Simulation summary

At the HSE06 hybrid DFT level, scheelite-type YVO$_{4}$ shows a mean atomic volume of 11.7 A^3/atom. When YVO4 (I41/amd) is measured, the volume is 13.28 Å³/atom (diffraction). According to DFT-LDA, ordered Sn$_{0.25}$Ge$_{0.75}$(11$\bar{2}$0) (space group R$\bar{3}$) (10.3 Å thin film) has an E$_{vac}$ − E$_{F}$ of 4.54 eV. At the DFT (PBEsol) level, $\mathrm{V_{As}}^{×}$ (site 3 of 3) in La$_{2}$Pd$_{3}$AuAs$_{4}$ (space group P$\bar{4}$m2) (30-site supercell) shows a near-Fermi-level density of states (DOS, window half-width ≈ 0.4 eV) of 0.414 states/eV per atom. According to DFT (PBEsol), the (100) surface of TiFe2Al5 (space group I4/mmm) (9.8 Å film) has an E$_{vac}$ − E$_{F}$ of 4.56 eV. At the DFT (PBEsol) level, a neutral Co vacancy in CoAg4Al3 (space group R3m) (32-atom cell) shows an average outward relaxation of the first-neighbor shell around the defect of -0.053 Å and a greatest distance moved by any host atom of 0.065 Å. According to vdW-DF-cx, $\mathrm{Zn_{i}}^{×}$ in ordered Cd$_{0.75}$Zn$_{0.25}$Se (space group P$\bar{4}$3m) (supercell size: 32 atoms, reference: pure elements) (remark: doubtful: it includes the strain energy of another functional's geometry) has an energy of formation of 1.63 eV. At the r2SCAN meta-GGA level, V(001) (space group Fd$\bar{3}$m) (4.6 Å thin film) shows an E$_{vac}$ − E$_{F}$ of 3.65 eV. Experimentally, V (Im-3m) has a work function of 4.12 eV (thermionic). At the HSE06 hybrid DFT level, IrAu$_{8}$ (space group I4/mmm) shows a near-Fermi-level density of states (DOS, window half-width ≈ 0.2 eV) of 0.384 states/eV per atom. According to DFT-LDA, the (001) surface of ZrCo4Ge6 (space group I-42m) (12.8 Å film) (remark: doubtful: it includes the strain energy of another functional's geometry) has an E$_{surf}$ of 1.60 J/m². At the HSE12 level, Y$_{2}$Zr$_{2}$O$_{7}$(010) (space group C2/m) (4.7 Å thin film) shows a calculated energy band gap of 4.99 eV. At the DFT-LDA level, WZ AlAs shows a mean atomic volume of 22.4 A^3/atom. Experiment gives AlAs (F-43m) a volume of 22.67 Å³/atom (diffraction). According to HSE06 hybrid DFT, $\mathrm{Mg_{Cd}}$ in ordered Cd$_{0.25}$Zn$_{0.75}$O (space group Pmn2$_{1}$) (1 in every 4 substituted) has a substitutional energy of -3.34 eV.